Sc2Te3 in R-3 was studied in r2SCAN meta-GGA, where its average volume per atom equals 30.6 Å^3/atom. Experimentally, Sc2Te3 (Fddd) has a volume of 29.41 Å³/atom (298 K, diffraction). A sheet of HfVS2Se2 in C2/m (2 layers) was studied in HISS, where its DOS near E_F (about ±0.2 eV) equals 0.232 states/eV per atom, its spin polarization P close to the Fermi level equals 62.50 % and its largest atomic spin magnetic moment equals 1.768 μ_B. Within r2SCAN+SOC, a (010)-oriented surface of MgPd2 in Pnma (film 8.2 angstroms in thickness) (remark: doubtful: it includes the strain energy of another functional's geometry) is found to have a surface energy γ of 1.43 J/m². Within WC, a (100)-oriented surface of ZrTiSi in P4/nmm (film 3.8 angstroms in thickness) is found to have a vacuum work function of 3.05 eV. A lead-on-indium substitution in AgInSe2 in R-3m (site fraction 1/7) was studied in OFR2 (remark: doubtful: it includes the strain energy of another functional's geometry), where its substitutional energy equals 0.16 eV. Within DFT (PBEsol), a (101)-oriented film of BaCo2N2 (film thickness ~8 Å, plane indexed on the ordered lattice, Zn replacing the outermost Co atoms) is found to have an average nearest-neighbor distance ⟨d_NN⟩ of 1.933 Å, a vertical height h between the lowest and highest atoms of 6.345 Å and a first-neighbor distance from a substitutional site to the film's host atoms of 1.851 Å. The (100) surface of La2PtGa in P21/m (5.7 Å film) was studied in HSE06 hybrid DFT (remark: doubtful: it includes the strain energy of another functional's geometry), where its surface energy γ equals 0.75 J/m². Within MS1, Ni substituting for Al in β-Al2TiO5 in Cmcm (8.33% Ni) is found to have a net spin magnetization integrated over the cell of 1 μ_B. Within PET-MAD-S 1.6 (machine-learned potential), a neutral copper-on-calcium antisite (16-fold site) in Ca3Pt7Cu2 in C2/m (36-atom cell, chemical potentials of the pure elements) is found to have a defect formation enthalpy ΔH_f of 3.26 eV. Within HSE06 hybrid DFT, TaWC in P-3m1 is found to have a DOS near E_F (about ±0.4 eV) of 0.278 states/eV per atom, a Voigt–Reuss–Hill shear modulus of 179.8 GPa, a VRH Young's modulus of 451.7 GPa, a C11 of 558.4 GPa, a C12 of 168.2 GPa and a C13 of 186.9 GPa. ScHfCo2 in P4/mmm was studied in r2SCAN meta-GGA, where its ΔH_f equals -0.41 eV per atom. A neutral vacancy on the barium sublattice (9-fold site) in Ba3Ru2O7 in I4/mmm (24-site supercell) was studied in GAM, where its DOS near E_F (about ±0.4 eV) equals 0.295 states/eV per atom, its spin polarization P close to the Fermi level equals -31.69 % and its largest atomic spin magnetic moment equals 1.818 μ_B. Within r2SCAN meta-GGA, a neutral vacancy on the sulfur sublattice (next to 1 Cu, 2 Mg and 1 Sn) in MgCuSnS4 in Imma (28-site supercell) is found to have a mean radial shift ⟨Δr⟩ of the defect's first neighbours (negative if inward) of 0.391 Å and a largest displacement magnitude among host-lattice atoms of 0.735 Å. Al2GeSe in Pmmm was studied in optB88-vdW, where its DOS near E_F (about ±0.4 eV) equals 0.289 states/eV per atom. Within HSE06 hybrid DFT, BaSnS3 in Pnma is found to have a lowest photon energy hν with α ≥ 10 μm⁻¹ of 2.906 eV, a reflectivity R(λ = 589 nm) of 24.47 %, a refractive index n (λ = 589 nm) of 2.956, an optical constant k at λ = 589 nm of 0.064, a refractive index n (λ = 193 nm) of 2.735 and an optical constant k at λ = 193 nm of 2.489. BaAu2InBi in I-4m2 was studied in DFT (PBEsol), where its average volume per atom equals 26.9 Å^3/atom. Within HSE06 hybrid DFT, the (001) surface of RbAuBr4 in P21/c (13.1 Å film) is found to have a CBM depth below vacuum of 5.02 eV. purple plague (AuAl2) was studied in DFT (PBEsol), where its DOS near E_F (about ±0.4 eV) equals 0.289 states/eV per atom. The (11-20) surface of MgHfAs2 in R3m (5.7 Å film) was studied in optB88-vdW (remark: doubtful), where its vacuum work function equals 4.76 eV. Within r2SCAN-L, a magnesium-on-indium substitution in InSnSb in P6_3mc (with 25% magnesium) is found to have a DOS near E_F (about ±0.4 eV) of 0.351 states/eV per atom. Within HSE12s, NaCuF3 in Pnma is found to have a magnetic moment per atom of 0.20 μ_B/atom. A copper-on-manganese substitution in MnFeAl4 in P4/mmm (site fraction 1/4) was studied in DFT (PBEsol), where its DOS near E_F (about ±0.4 eV) equals 0.491 states/eV per atom, its spin polarization P close to the Fermi level equals -30.64 %, its net spin magnetization integrated over the cell equals 2.444 μ_B and its largest atomic spin magnetic moment equals 0.971 μ_B. Within HISS, the (100) surface of MgAg3ZnGa in P21/m (14.8 Å film) (remark: doubtful: it includes the strain energy of another functional's geometry) is found to have a surface energy γ of 0.97 J/m². The (010) surface of PbCuF4 in C2/m (5.7 Å film) was studied in LDA+U (remark: doubtful: the cells may differ in a second way, such as a distortion that only some of them made, so their differences needn't come from the stated change), where its ionization potential (IP) equals 7.61 eV.